Computed values

Fe2RuPd (Fm-3m)
functional: r2SCAN meta-GGA
cell volume per atom: 13.4 Å3/atom

antiperovskite Er₃InC
functional: r2SCAN meta-GGA
cell volume per atom: 22.7 Å3/atom

MgMn₂Te₃ (I4/mmm)
functional: r2SCAN+rVV10
cell volume per atom: 28.0 Å3/atom

Y2AgNiO5 (Pbcm)
functional: r2SCAN+U
cell volume per atom: 14.5 Å3/atom

SrCdAlF₇ (P2/c)
functional: r2SCAN meta-GGA
cell volume per atom: 12.5 Å3/atom

Sc₂SnGe (C2/m)
functional: r2SCAN meta-GGA
cell volume per atom: 21.1 Å3/atom

Fe₂ScSbS₅ (C2/m)
functional: r2SCAN+rVV10
cell volume per atom: 18.9 Å3/atom

WGa (P4/nmm)
functional: r2SCAN meta-GGA
cell volume per atom: 15.3 Å3/atom

Ca₂Ga(CN₂)₂N (Pm)
functional: r2SCAN meta-GGA
cell volume per atom: 13.3 Å3/atom

CrMn₃Ga₂ (P4mm)
functional: GGA-PBEsol
cell volume per atom: 11.5 Å3/atom

NbMn3Ru5 (R3)
functional: r2SCAN meta-GGA
cell volume per atom: 14.2 Å3/atom

Ni(SCN)₂ (nickel thiocyanate) (C2/m)
functional: r2SCAN+rVV10
cell volume per atom: 15.6 Å3/atom
expt.: volume = 15.96 Å³/atom (2 K, diffraction)

BiGeRuO₇ (P-1)
functional: r2SCAN+rVV10
cell volume per atom: 14.0 Å3/atom

Mn₂O₃ (manganese(III) oxide) (C2/c)
functional: r2SCAN+U
cell volume per atom: 10.3 Å3/atom
expt.: Mn2O3 (Ia-3): volume = 10.44 Å³/atom (diffraction)

HfNb₃S₂ (P4mm)
functional: MS2
cell volume per atom: 17.7 Å3/atom

HfRu₂Te₆ (Pmn2₁)
functional: r2SCAN+rVV10
cell volume per atom: 25.3 Å3/atom

AuSiNS (C2/c)
functional: r2SCAN meta-GGA
cell volume per atom: 17.2 Å3/atom

CBi (P2₁)
functional: r2SCAN+rVV10
cell volume per atom: 21.6 Å3/atom

SrCoN (Cmcm)
functional: HSE06 hybrid DFT
cell volume per atom: 19.6 Å3/atom

ZnGa₂TiO₆ (Cm)
functional: r2SCAN meta-GGA
cell volume per atom: 10.6 Å3/atom

Ba₂Zn₄Mn₂As₂Te₅ (I-4m2)
functional: HSE06 hybrid DFT
cell volume per atom: 28.5 Å3/atom

Mg₇VO₈ (R-3m)
functional: r2SCAN+U
cell volume per atom: 9.4 Å3/atom

InNb₃O₆ (P-42₁m)
functional: r2SCAN meta-GGA
cell volume per atom: 13.5 Å3/atom

BiBeNiO₄ (Pnma)
functional: r2SCAN+U
cell volume per atom: 11.9 Å3/atom